Simulation summary

Crystal  Symmetry  System  experiment  Theory  Remark  Result
W-Nb-Ir-Pt compound WNbIrPt  Pmm2  -  -  r²SCAN  -  ρ 17.73 g/cm3; average nearest-neighbor distance 2.764 angstrom; unit cell dimension a 2.785 angstrom; b 4.551 angstrom; c-axis length 4.906 angstrom; mean distance between the niobium site and the 12 closest atoms 2.803 angstrom
MgZnO<sub>2</sub> (magnesium zinc oxide)  P4/mmm  (001) in-plane biaxial strain of -1.5%  -  rigid-ion Morse (force field)  without LO-TO splitting  highest-frequency Γ mode without LO–TO splitting 662 cm^-1
monoclinic LiVO<sub>3</sub>  C2/c  +3% [001] uniaxial strain  -  GGA-PBEsol  -  mean atomic volume 11.6 Å^3/atom
rock-salt TiN  Fm-3m  -  -  rSCAN  -  DOS near E<sub>F</sub> (about ±0.2 eV) 0.416 states/eV per atom; average Fermi velocity 7.180 10⁵ m/s
Ca-Mn-Bi compound CaMnBi<sub>2</sub>  P4/nmm  +3.6% biaxial (100) strain at constant perpendicular cell length  unstrained CaMnBi2 (P4/nmm): ordered moment 3.68 μB (single crystal, for Mn, 50 K, single-crystal neutron diffraction)  LDA  -  DOS near E<sub>F</sub> (about ±0.2 eV) 0.292 states/eV per atom; max. atomic spin moment m<sub>s</sub> 4.231 μ_B
LiGaS<sub>2</sub> (lithium gallium sulfide)  P2<sub>1</sub>  -  LiGaS2 (Pna21): volume 19.90 Å³/atom (diffraction)  GGA-PBEsol  -  mean atomic volume 20.3 Å^3/atom
CaPbNb<sub>2</sub>O<sub>6</sub> (calcium lead niobium oxide)  Amm2  -  -  SCAN  -  DOS near E<sub>F</sub> (about ±0.2 eV) 0.334 states/eV per atom
CaCuV4O12  P-1  -  -  PET-OMat-S (machine-learned potential)  -  minimum optical phonon frequency ω<sub>min</sub> at the Γ point (imaginary modes negative) 39.18 cm^-1